Computed values

Formula & Symmetry & Case & Theory & Remark & Result & measured \\
\hline
RhCu$_2$ & I4/mmm & (001) surface, slab thickness = 21.8 Å & PW91 & - & density of states N(E) averaged over approximately E$_F$ ± 0.2 eV 1.124 states/eV per atom & - \\
CrMoN$_2$ & P6$_3$/mmc & - & PBE & doubtful & single-crystal elastic constant C33 774.6 GPa; single-crystal elastic constant C44 208.5 GPa; Hill-averaged Poisson ratio 0.248; polycrystalline longitudinal sound velocity 8.845 km s⁻¹; speed of sound (shear waves, polycrystal) 5.116 km s⁻¹; elastic-constant Debye temperature T$_D$ 809.9 K & - \\
Cs$_2$Al$_2$As$_2$O$_7$ & C2 & N atom occupying an O lattice site (NO) (site 2 of 3), 1 out of 14 & PBEsol & doubtful: it relaxed to a cell whose proportions differ from the given one's by over 8% & theoretical largest spacing between adjacent energy levels near the Fermi level 2.627 eV; theoretical HOMO-LUMO gap 0.545 eV & - \\
RbKCl$_2$ & P4/mmm & (110) surface, slab thickness = 6.3 Å & HSEsol & - & electron affinity (EA) 0.98 eV & - \\
SnGe$_5$ & P3m1 & Mn atom occupying a Sn lattice site (MnSn), 1 out of 4 & LAK & doubtful & density of states N(E) averaged over approximately E$_F$ ± 0.4 eV 0.143 states/eV per atom; degree of spin polarisation around E$_F$ 25.47 % & - \\
2H-MoTe$_2$ & P6$_3$/mmc & neutral Te interstitial (Te$_{i}$), supercell size: 24 atoms, chemical potential limit: Mo-rich & PET-OMAD-S (machine-learned potential) & doubtful: it includes the strain energy of another functional's geometry & energy of formation 3.28 eV & - \\
CdHgZnTe$_3$ & Imm2 & (010) surface, slab thickness = 11.4 Å & Stillinger-Weber (force field) & - & E$_{surf}$ 0.56 J m-2 & - \\
MoGeSi & I4mm & (110) surface, slab thickness = 11.6 Å & r²SCAN & - & vacuum work function 4.16 eV & - \\
WMoN$_2$ & P6$_3$/mmc & neutral N interstitial (N$_{i}$), relative to the pure elements, supercell of 32 atoms & revPBE & doubtful: it includes the strain energy of another functional's geometry & energy of formation 5.26 eV & - \\
CoAuSi$_2$ & Pmn2$_1$ & neutral Au vacancy (VAu), 32-site supercell & PBEsol & - & density of states N(E) averaged over approximately E$_F$ ± 0.4 eV 0.369 states/eV per atom & - \\
SnS$_2$ & Fd$\bar{3}$m & (001) surface, slab thickness = 5.3 Å & PBE0@PBE & - & electron affinity (EA) 4.21 eV & SnS2 (2H polytype, hexagonal layered, P-3m1): electron affinity = 4.16 eV (single crystal, (001) face, 300 K, IPES and XPS secondary electron cut-off) \\
InAlPAs & R3m & neutral Al vacancy (VAl), relative to the pure elements, supercell of 28 atoms & MACE-MPA-0+D3(BJ) (machine-learned potential) & - & energy of formation 2.88 eV & - \\